Task: estimate the PET-OMAD-S (machine-learned potential) result for Cu6Br5Cl (P31m).
Answer: isotropic shear modulus μ (Hill approximation) 10.26 GPa, Hill-averaged Young's modulus 29.01 GPa, maximum zone-centre vibrational frequency of the computational cell 234.6 1/cm, alloy formation enthalpy from the P63mc parent compounds CuCl and CuBr 1.694 meV per atom, Voigt-Reuss-Hill Poisson ratio ν_VRH 0.413 and longitudinal wave velocity of the polycrystalline aggregate 3.610 km s⁻¹

Q: What does DFT-PBEsol give for MgScInC2 (P-4m2)?
A: The isotropic shear modulus μ (Hill approximation) is 38.78 GPa, the Hill-averaged Young's modulus is 101.4 GPa, the elastic modulus C11 is 136.5 GPa, the elastic modulus C12 is 95.61 GPa, the elastic modulus C13 is 26.39 GPa and the elastic modulus C33 is 217.6 GPa.

Q: What does PET-MAD-S 1.6 (machine-learned potential) give for ordered GaSb0.4P0.4As0.2 (Pm)?
A: The isotropic shear modulus μ (Hill approximation) is 38.42 GPa, the Hill-averaged Young's modulus is 95.38 GPa, the maximum zone-centre vibrational frequency of the computational cell is 341.5 1/cm and the alloy formation enthalpy from the R3m parent compounds Ga5P4As and Ga5Sb4As is 48.15 meV per atom.

Task: estimate the MACE-MPA-0 (machine-learned potential) result for Mg2CdZn3O6 (Pmmm).
Answer: isotropic shear modulus μ (Hill approximation) 63.05 GPa, Hill-averaged Young's modulus 166.5 GPa, maximum zone-centre vibrational frequency of the computational cell 537.6 1/cm, Voigt-Reuss-Hill Poisson ratio ν_VRH 0.321, longitudinal wave velocity of the polycrystalline aggregate 6.373 km s⁻¹ and shear sound speed (polycrystalline) 3.275 km s⁻¹

Q: What does PET-OMat-S (machine-learned potential) give for TaNb3PN3 (Pm)?
A: The isotropic shear modulus μ (Hill approximation) is 156.5 GPa, the Hill-averaged Young's modulus is 392.2 GPa, the maximum zone-centre vibrational frequency of the computational cell is 530.8 1/cm, the alloy formation enthalpy from the Pmm2 parent compounds TaNb3N4 and TaNb3P4 is 214.5 meV per atom, the Voigt-Reuss-Hill Poisson ratio ν_VRH is 0.253 and the longitudinal wave velocity of the polycrystalline aggregate is 7.266 km s⁻¹.

Q: What does PET-MAD-S 1.6 (machine-learned potential) give for TiTaGe2Si2 (C2)?
A: The isotropic shear modulus μ (Hill approximation) is 109.1 GPa, the Hill-averaged Young's modulus is 261.2 GPa, the Voigt-Reuss-Hill Poisson ratio ν_VRH is 0.197, the longitudinal wave velocity of the polycrystalline aggregate is 6.026 km s⁻¹, the shear sound speed (polycrystalline) is 3.702 km s⁻¹ and the Debye temperature (elastic) is 493.7 K.

Task: estimate the PET-OMat-S (machine-learned potential) result for ordered BeSi0.5Ge0.5As2 (I-4).
Answer: isotropic shear modulus μ (Hill approximation) 52.53 GPa, Hill-averaged Young's modulus 126.7 GPa, maximum zone-centre vibrational frequency of the computational cell 550.6 1/cm, alloy formation enthalpy from the I-42d parent compounds BeGeAs2 and BeSiAs2 0.850 meV per atom, Voigt-Reuss-Hill Poisson ratio ν_VRH 0.206 and longitudinal wave velocity of the polycrystalline aggregate 5.690 km s⁻¹

Q: What does EAM (force field) give for Fe2Pt3PdNi2 (Cmmm)?
A: The isotropic shear modulus μ (Hill approximation) is 54.52 GPa and the Hill-averaged Young's modulus is 150.2 GPa.

Q: What does DFT-PBEsol give for ordered Zr0.5Ti0.5O2 (Pmc2_1)?
A: The isotropic shear modulus μ (Hill approximation) is 22.62 GPa, the Hill-averaged Young's modulus is 57.64 GPa, the Voigt-Reuss-Hill Poisson ratio ν_VRH is 0.274, the longitudinal wave velocity of the polycrystalline aggregate is 4.880 km s⁻¹, the shear sound speed (polycrystalline) is 2.721 km s⁻¹ and the Debye temperature (elastic) is 341.7 K.
In the lab, Zr0.5Ti0.5O2 (alloy, Pbcn) shows a Young's modulus of 161 GPa (impulse excitation on ceramics of several porosities).

Q: What does MACE-MPA-0 (machine-learned potential) give for ordered Si0.625Ge0.375 (P-43m)?
A: The isotropic shear modulus μ (Hill approximation) is 44.24 GPa, the Hill-averaged Young's modulus is 111.5 GPa, the ΔE_mix vs. Fd-3m Ge and Fd-3m Si is 19.78 meV per atom, the Voigt-Reuss-Hill Poisson ratio ν_VRH is 0.260, the empirically estimated Vickers hardness is 6.681 GPa and the longitudinal wave velocity of the polycrystalline aggregate is 6.259 km s⁻¹.

Q: What does DFT-PBE give for ordered InP0.4As0.4Sb0.2 (Imm2) (remark: doubtful)?
A: The isotropic shear modulus μ (Hill approximation) is 25.79 GPa, the Hill-averaged Young's modulus is 65.82 GPa, the Voigt-Reuss-Hill Poisson ratio ν_VRH is 0.276, the empirically estimated Vickers hardness is 3.894 GPa, the longitudinal wave velocity of the polycrystalline aggregate is 4.042 km s⁻¹ and the shear sound speed (polycrystalline) is 2.248 km s⁻¹.

Task: estimate the SevenNet-l3i5 (machine-learned potential) result for Ti3Sn2Sb2 (C2/m).
Answer: isotropic shear modulus μ (Hill approximation) 20.53 GPa and Hill-averaged Young's modulus 55.76 GPa

Q: What does DFT (r2SCAN) give for SnSi3 (C2/m)?
A: The isotropic shear modulus μ (Hill approximation) is 53.40 GPa, the Hill-averaged Young's modulus is 130.7 GPa, the Voigt-Reuss-Hill Poisson ratio ν_VRH is 0.223, the empirically estimated Vickers hardness is 8.064 GPa, the longitudinal wave velocity of the polycrystalline aggregate is 6.435 km s⁻¹ and the shear sound speed (polycrystalline) is 3.841 km s⁻¹.

Q: What does SevenNet-0 (machine-learned potential) give for CuOsO3 (R-3c)?
A: The isotropic shear modulus μ (Hill approximation) is 34.75 GPa, the Hill-averaged Young's modulus is 98.68 GPa, the elastic modulus C11 is 274.7 GPa, the elastic modulus C12 is 208.0 GPa, the elastic modulus C13 is 170.2 GPa and the elastic modulus C33 is 226.6 GPa.

Task: estimate the MACE-MPA-0 (machine-learned potential) result for Li3Al2GaO6 (C2/m).
Answer: isotropic shear modulus μ (Hill approximation) 95.94 GPa, Hill-averaged Young's modulus 237.4 GPa, maximum zone-centre vibrational frequency of the computational cell 643.6 1/cm, alloy formation enthalpy from the R-3m parent compounds LiAlO2 and LiGaO2 3.079 meV per atom, Voigt-Reuss-Hill Poisson ratio ν_VRH 0.237 and longitudinal wave velocity of the polycrystalline aggregate 8.473 km s⁻¹

Q: What does DFT-PBE give for ordered Cd0.25Mg0.25Hg0.5S0.25Te0.75 (Pm)?
A: The isotropic shear modulus μ (Hill approximation) is 13.10 GPa, the Hill-averaged Young's modulus is 35.13 GPa, the maximum zone-centre vibrational frequency of the computational cell is 316.3 1/cm, the alloy formation enthalpy from the Pmm2 parent compounds CdHg3STe3 and CdMg3STe3 is 13.54 meV per atom, the Voigt-Reuss-Hill Poisson ratio ν_VRH is 0.340 and the longitudinal wave velocity of the polycrystalline aggregate is 3.019 km s⁻¹.

Task: estimate the MACE-MPA-0 (machine-learned potential) result for NbFeCoSi (F-43m).
Answer: isotropic shear modulus μ (Hill approximation) 73.41 GPa, Hill-averaged Young's modulus 202.9 GPa, elastic modulus C11 346.4 GPa, elastic modulus C12 256.6 GPa, elastic modulus C44 102.0 GPa and Voigt-Reuss-Hill Poisson ratio ν_VRH 0.382

Q: What does MACE-MPA-0 (machine-learned potential) give for ordered Mg0.125Zn0.125Hg0.75Se0.125S0.125Te0.75 (R3m)?
A: The isotropic shear modulus μ (Hill approximation) is 14.58 GPa, the Hill-averaged Young's modulus is 38.67 GPa, the elastic modulus C11 is 61.37 GPa, the elastic modulus C12 is 26.87 GPa, the elastic modulus C13 is 23.42 GPa and the elastic modulus C33 is 63.19 GPa.

Q: What does DFT-PBE give for ordered Ba0.25Ca0.75FCl (I4mm)?
A: The isotropic shear modulus μ (Hill approximation) is 14.59 GPa, the Hill-averaged Young's modulus is 39.15 GPa, the maximum zone-centre vibrational frequency of the computational cell is 351.1 1/cm, the alloy formation enthalpy from the P4/nmm parent compounds CaFCl and BaFCl is 36.26 meV per atom, the Voigt-Reuss-Hill Poisson ratio ν_VRH is 0.342 and the longitudinal wave velocity of the polycrystalline aggregate is 4.248 km s⁻¹.

Q: What does Stillinger-Weber (force field) give for ordered Hg0.4Zn0.6S0.8Se0.2 (R3m)?
A: The isotropic shear modulus μ (Hill approximation) is 28.36 GPa, the Hill-averaged Young's modulus is 76.26 GPa, the elastic modulus C11 is 122.8 GPa, the elastic modulus C12 is 62.11 GPa, the elastic modulus C13 is 59.60 GPa and the elastic modulus C33 is 127.8 GPa.

Q: What does PET-OMat-S (machine-learned potential) give for Au2As3 (C2/m)?
A: The isotropic shear modulus μ (Hill approximation) is 17.80 GPa, the Hill-averaged Young's modulus is 48.74 GPa, the maximum zone-centre vibrational frequency of the computational cell is 248.3 1/cm, the Voigt-Reuss-Hill Poisson ratio ν_VRH is 0.369, the longitudinal wave velocity of the polycrystalline aggregate is 3.108 km s⁻¹ and the shear sound speed (polycrystalline) is 1.415 km s⁻¹.

Task: estimate the DFT-PBEsol result for CsTlTiF6 (P3m1).
Answer: isotropic shear modulus μ (Hill approximation) 7.61 GPa, Hill-averaged Young's modulus 18.58 GPa, maximum zone-centre vibrational frequency of the computational cell 580.1 1/cm, Voigt-Reuss-Hill Poisson ratio ν_VRH 0.220, longitudinal wave velocity of the polycrystalline aggregate 2.037 km s⁻¹ and shear sound speed (polycrystalline) 1.220 km s⁻¹

Q: What does SevenNet-0 (machine-learned potential) give for Na3Y3Se5S (Cm)?
A: The isotropic shear modulus μ (Hill approximation) is 20.14 GPa, the Hill-averaged Young's modulus is 51.14 GPa, the maximum zone-centre vibrational frequency of the computational cell is 223.2 1/cm, the alloy formation enthalpy from the R-3m parent compounds NaYS2 and NaYSe2 is 2.007 meV per atom, the Voigt-Reuss-Hill Poisson ratio ν_VRH is 0.270 and the longitudinal wave velocity of the polycrystalline aggregate is 3.937 km s⁻¹.

Q: What does PET-OMat-S (machine-learned potential) give for Ti2Nb2CN3 (I4/mmm)?
A: The isotropic shear modulus μ (Hill approximation) is 153.0 GPa, the Hill-averaged Young's modulus is 387.3 GPa, the maximum zone-centre vibrational frequency of the computational cell is 624.1 1/cm and the alloy formation enthalpy from the P4/mmm parent compounds TiNbN2 and TiNbC2 is -32.76 meV per atom.

Task: estimate the SevenNet-0 (machine-learned potential) result for SrAgSeF (P4/nmm).
Answer: isotropic shear modulus μ (Hill approximation) 20.09 GPa, Hill-averaged Young's modulus 53.39 GPa, elastic modulus C11 88.84 GPa, elastic modulus C12 36.32 GPa, elastic modulus C13 39.50 GPa and elastic modulus C33 63.41 GPa

Task: estimate the Stillinger-Weber (force field) result for ordered Hg0.75Zn0.25Se0.5Te0.5 (Cm).
Answer: isotropic shear modulus μ (Hill approximation) 17.98 GPa, Hill-averaged Young's modulus 48.21 GPa, Voigt-Reuss-Hill Poisson ratio ν_VRH 0.341, longitudinal wave velocity of the polycrystalline aggregate 3.122 km s⁻¹, shear sound speed (polycrystalline) 1.534 km s⁻¹ and Debye temperature (elastic) 166.2 K

Task: estimate the SevenNet-0 (machine-learned potential) result for CdCoSn2O6 (R3).
Answer: isotropic shear modulus μ (Hill approximation) 39.31 GPa, Hill-averaged Young's modulus 107.7 GPa, maximum zone-centre vibrational frequency of the computational cell 588.1 1/cm, alloy formation enthalpy from the R-3 parent compounds CoSnO3 and CdSnO3 14.19 meV per atom, Voigt-Reuss-Hill Poisson ratio ν_VRH 0.370 and longitudinal wave velocity of the polycrystalline aggregate 5.360 km s⁻¹

Q: What does MACE-MPA-0 (machine-learned potential) give for In2SiGeO7 (Cm)?
A: The isotropic shear modulus μ (Hill approximation) is 51.87 GPa, the Hill-averaged Young's modulus is 137.3 GPa, the maximum zone-centre vibrational frequency of the computational cell is 1009 1/cm, the alloy formation enthalpy from the C2/m parent compounds In2Si2O7 and In2Ge2O7 is 4.513 meV per atom, the Voigt-Reuss-Hill Poisson ratio ν_VRH is 0.323 and the longitudinal wave velocity of the polycrystalline aggregate is 6.202 km s⁻¹.

Q: What does PET-OMat-S (machine-learned potential) give for In5As2Sb3 (R3m)?
A: The isotropic shear modulus μ (Hill approximation) is 18.75 GPa, the Hill-averaged Young's modulus is 48.63 GPa, the elastic modulus C11 is 69.03 GPa, the elastic modulus C12 is 28.25 GPa, the elastic modulus C13 is 21.36 GPa and the elastic modulus C33 is 78.63 GPa.

Q: What does DFT (LDA) give for LiAgTa2O6 (R32)?
A: The isotropic shear modulus μ (Hill approximation) is 70.61 GPa, the Hill-averaged Young's modulus is 187.2 GPa, the maximum zone-centre vibrational frequency of the computational cell is 915.5 1/cm, the Voigt-Reuss-Hill Poisson ratio ν_VRH is 0.326, the longitudinal wave velocity of the polycrystalline aggregate is 5.627 km s⁻¹ and the shear sound speed (polycrystalline) is 2.862 km s⁻¹.

Q: What does DFT (r2SCAN) give for ordered Si0.375Ge0.625 (P-43m)?
A: The isotropic shear modulus μ (Hill approximation) is 60.81 GPa, the Hill-averaged Young's modulus is 146.2 GPa, the elastic modulus C11 is 142.9 GPa, the elastic modulus C12 is 51.04 GPa, the elastic modulus C44 is 73.36 GPa and the Voigt-Reuss-Hill Poisson ratio ν_VRH is 0.202.

Task: estimate the MACE-MPA-0 (machine-learned potential) result for Re2WO9 (P-3m1).
Answer: isotropic shear modulus μ (Hill approximation) 114.5 GPa, Hill-averaged Young's modulus 291.6 GPa, maximum zone-centre vibrational frequency of the computational cell 979.6 1/cm, alloy formation enthalpy from the Pm-3m parent compounds ReO3 and WO3 8.325 meV per atom, Voigt-Reuss-Hill Poisson ratio ν_VRH 0.274 and longitudinal wave velocity of the polycrystalline aggregate 7.250 km s⁻¹